{"formula": "PtSn₂S₃Se₃", "sg": "No. 156", "xc": "TASK", "calculated smallest direct gap [eV]": 1.771}
{"formula": "MgBr₂", "sg": "No. 186", "case": "in the unit cell of MgCl₂", "xc": "r²SCANh", "calculated smallest direct gap [eV]": 6.414, "measured": "unstrained MgBr2 (P-3m1): band gap = 8.2 eV"}
{"formula": "alpha-Si3N4", "sg": "P31c", "case": "+4.5% biaxial strain in the (11-20) plane, other dimensions held", "xc": "r2SCAN", "calculated smallest direct gap [eV]": 4.798, "measured": "unstrained Si3N4 (P31c): optical gap = 5.6 eV (powder, diffuse reflectance edge)"}
{"formula": "Pb6S2SeTe3", "sg": "C2/m", "xc": "HSE06", "calculated smallest direct gap [eV]": 1.061}
{"formula": "In2HfO5", "sg": "Cmcm", "xc": "vdW-DF3-opt1", "calculated smallest direct gap [eV]": 2.529}
{"formula": "InGaSSe", "sg": "Cm", "case": "-1.5% biaxial strain in the (001) plane", "xc": "LDA", "calculated smallest direct gap [eV]": 1.592}
{"formula": "Pb₃Sn₂Se₂Te₃", "sg": "No. 160", "xc": "vdW-DF-cx", "calculated smallest direct gap [eV]": 0.186}
{"formula": "CaZrN2", "sg": "R-3m", "case": "+0.5% biaxial strain in the (0001) plane", "xc": "AM05", "calculated smallest direct gap [eV]": 1.030}
{"formula": "Rb2Li2ZnCdSe4", "sg": "C222", "case": "on the lattice of Rb2Li2MgZnSe4", "xc": "evGW0@PBEsol", "calculated smallest direct gap [eV]": 3.087}
{"formula": "Al₃BN₄", "sg": "No. 215", "case": "at p = 4.5 GPa", "xc": "HSE06", "calculated smallest direct gap [eV]": 4.662}
{"formula": "GaCuKBO₄", "sg": "No. 82", "xc": "PBEsol+D3(BJ)", "calculated smallest direct gap [eV]": 0.904}
{"formula": "Rb3TlCl4", "sg": "I4/mmm", "case": "+1.5% biaxial strain in the (100) plane", "xc": "mTASK", "calculated smallest direct gap [eV]": 6.283}
{"formula": "Ca3HgZn2Te6", "sg": "P3m1", "xc": "DD-r²SCANH", "calculated smallest direct gap [eV]": 1.745}
{"formula": "Zn₃STe₂", "sg": "No. 186", "xc": "mTASK", "calculated smallest direct gap [eV]": 1.789}
{"formula": "CBrN", "sg": "No. 59", "case": "at p = 6 GPa", "xc": "r²SCAN+rVV10", "calculated smallest direct gap [eV]": 5.022}
{"formula": "SnLa₂SrO₆", "sg": "No. 146", "case": "at p = 4 GPa", "xc": "WC", "calculated smallest direct gap [eV]": 3.707}
{"formula": "Al₅ScN₆", "sg": "No. 157", "xc": "HSE06", "calculated smallest direct gap [eV]": 5.215}
{"formula": "Ba₄Ge₃O₁₀", "sg": "No. 139", "xc": "LDA", "calculated smallest direct gap [eV]": 0.745}
{"formula": "trigonal NbLiO₃", "case": "-0.5% isotropic strain within the (11-20) plane", "xc": "GW (G0W0 from HSE06)", "calculated smallest direct gap [eV]": 5.704, "measured": "unstrained NbLiO3 (R3c): smallest direct gap = 3.9 eV (single crystal, 298 K, direct transition)"}
{"formula": "Li2BeGeSe4", "sg": "I-4", "case": "on the lattice of Li2BeSiSe4", "xc": "HSE06", "calculated smallest direct gap [eV]": 3.294}
{"formula": "beta-Ga2O3", "sg": "C2/m", "xc": "mBEEF", "calculated smallest direct gap [eV]": 2.971, "measured": "smallest direct gap = 4.9 eV (β, ARPES)"}
{"formula": "Al₂GaPAs₂", "sg": "No. 44", "xc": "r2SCAN", "calculated smallest direct gap [eV]": 2.088}
{"formula": "bromellite (BeO)", "case": "-1% isotropic strain within the (10-10) plane", "xc": "DD-RSH-CAM", "calculated smallest direct gap [eV]": 12.10, "measured": "unstrained BeO (wurtzite, P63mc): band gap = 10.6 eV"}
{"formula": "ordered Mg₀.₂₅Cd₀.₇₅S", "sg": "No. 156", "xc": "PBEsol", "calculated smallest direct gap [eV]": 1.429}